First-principles data

At the PBEsol+D3 level, C6H8N2O2 in P21/c shows an average volume per atom of 8 A^3/atom. When C6H8N2O2 (P21/c) is measured, the volume is 8.64 Å³/atom (173 K, diffraction).
According to MACE-MPA-0 (machine-learned potential), Lu6Ga2N in Fm-3m has an average volume per atom of 22 A^3/atom.
At the DFT (LDA) level, KSrGeO3F in P-6m2 shows an average volume per atom of 18 A^3/atom.
According to SevenNet-0 (machine-learned potential), Ba2CdS3 in P-3m1 has an average volume per atom of 29 A^3/atom. Experiment gives Ba2CdS3 (Pnma) a volume of 27.77 Å³/atom (diffraction).
According to MACE-MPA-0 (machine-learned potential), Co2PdPtFe8 in C2/m has an average volume per atom of 13 A^3/atom.
According to CHGNet 0.3.0+D3(BJ) (machine-learned potential), VS2H in R3m (remark: doubtful: it relaxed to a cell whose proportions differ from the given one's by over 8%) has an average volume per atom of 12 A^3/atom.
According to HSEsol, VRu2Zn in Fm-3m has an average volume per atom of 13 A^3/atom.
At the SevenNet-l3i5 (machine-learned potential) level, Mn2CoFe3 in Cmmm shows an average volume per atom of 11 A^3/atom.
At the PET-OMat-S (machine-learned potential) level, Na2HgBr4 in Cmmm shows an average volume per atom of 31 A^3/atom.
According to DFT-HSE06, BaSrAg2Au2Sn2Se8 in P2 (under biaxial strain of -1% in the (001) plane) has an average volume per atom of 29 A^3/atom.
At the DFT-r2SCAN level, Li9BiSb2 in Immm (under biaxial strain of -1.5% in the (001) plane) shows an average volume per atom of 17 A^3/atom.
According to DFT-PBEsol, Fe2CoPd8 in C2/m has an average volume per atom of 14 A^3/atom.
According to DFT-PBEsol, Nd3FeSn in Pm-3m (remark: doubtful) has an average volume per atom of 25 A^3/atom.
At the DFT (LDA) level, CuAu-ordered GaP0.5As0.5 in P-4m2 (under biaxial strain of -1% in the (001) plane) shows an average volume per atom of 21 A^3/atom.
According to DFT-HSE06, Pt8SeS7 in P1 (-0.8% uniaxial strain along [010]) has an average volume per atom of 17 A^3/atom.
At the DFT-r2SCAN level, Ta2InSe2S2 in Cc (Cc order with 71% unlike pairs) shows an average volume per atom of 24 A^3/atom.